First-principles data

We ran PBE on Cu3Au-type PtCu₃ (-1.2% uniaxial strain parallel to [001]) and found that its theoretical energy gap is 0.00 eV. In experiments on unstrained PtCu3 (ordered L1_2, Pm-3m), the band gap is 0 eV (metallic, no gap).
When AgNO₃ in R-3c, no. 167 (fixed NaNO₃ cell) is calculated with PBE0@PBE, the theoretical energy gap is 3.99 eV.
We ran LDA on ScTiN₂ in P4/mmm, no. 123 and found that its theoretical energy gap is 0.00 eV.
We ran LDA (VWN) on IrNi in P-3m1 and found that its theoretical energy gap is 0.00 eV.
When Na₂Zn in I4/mcm, no. 140 (fixed Na₂Au cell) is calculated with optB88-vdW, the theoretical energy gap is 0.00 eV.
We ran PBEsol on 2H-CuInO₂ and found that its theoretical energy gap is 0.40 eV.
We ran PBEsol on half-Heusler TiPtGe and found that its theoretical energy gap is 0.89 eV.
We ran PBEsol on wurtzite BP in P6₃mc, no. 186 and found that its theoretical energy gap is 0.82 eV. Experimentally, BP (zincblende, F-43m) has a band gap of 2.1 eV (300 K).
We ran LDA on BeZnSeTe in R3m, no. 160 (+1% uniaxial strain parallel to [0001]) and found that its theoretical energy gap is 1.35 eV.
We ran LDA on In3GaP4 in P-43m and found that its theoretical energy gap is 0.81 eV. As measured, In0.75Ga0.25P (P63mc) has a band gap of 1.6 eV (nanostructure, 10 K, photoluminescence assigned to band-to-band emission).
When TiOS in P213 is calculated with HSE06, the theoretical energy gap is 2.36 eV.
When zinc-blende CdS in F-43m (at 1 GPa) is calculated with PBEsol, the theoretical energy gap is 1.03 eV. As measured, CdS (F-43m) at ambient pressure has a band gap of 2.5 eV.
We ran LAK on KAuF₄ in I4/mcm, no. 140 and found that its theoretical energy gap is 2.98 eV.
When zinc-blende ZnS in F-43m, no. 216 (at p = 3 GPa) is calculated with r²SCAN, the theoretical energy gap is 2.89 eV. Experiment gives ZnS (sphalerite, F-43m) at ambient pressure a band gap of 3.6 eV (at Γ).
We ran PBE on LaSe in Fm-3m, no. 225 (fixed LaTe cell) and found that its theoretical energy gap is 0.00 eV. Measurements on unstrained LaSe (NaCl type, Fm-3m) find a band gap of 0 eV (a metal, no gap).
We ran GW (G0W0 from PBEsol) on wurtzite AlN in P63mc and found that its theoretical energy gap is 5.79 eV. Experiment gives AlN (P63mc) a band gap of 6.2 eV (wurtzite, 300 K, direct).
We ran LDA on Na2IF in P4/mmm and found that its theoretical energy gap is 3.87 eV.
When tetragonal TlInSe₂ is calculated with SCAN, the theoretical energy gap is 0.78 eV. In experiments on it, the band gap is 1.22 eV (single crystal, 300 K, indirect).
We ran r²SCAN+D3(BJ) on ZnSe (at p = 0.5 GPa) and found that its theoretical energy gap is 1.97 eV. Experiment gives ZnSe (zincblende, F-43m) at ambient pressure a band gap of 2.67 eV.
When TeO3 in R-3c is calculated with r²SCAN (remark: doubtful), the theoretical energy gap is 1.94 eV. As measured, it has an optical gap of 3.1 eV (at an unstated temperature, by diffuse reflectance).
We ran HSE06@PBE on chalcopyrite LiGaTe2 in I-42d and found that its theoretical energy gap is 2.39 eV. Measurements on LiGaTe2 (I-42d) find a band gap of 2.31 eV (chalcopyrite).
We ran r²SCAN on zinc-blende ZnO (+2.4% uniaxial strain parallel to [110]) and found that its theoretical energy gap is 1.05 eV. When unstrained ZnO (zinc blende, F-43m) is measured, the band gap is 3.27 eV.
We ran PBE+D3 on B2AsSb in R3m and found that its theoretical energy gap is 0.70 eV.
We ran GW (G0W0 from PBE) on 3C-SiC and found that its theoretical energy gap is 2.22 eV. Measurements on SiC (F-43m) find a band gap of 2.39 eV (3C, 298 K).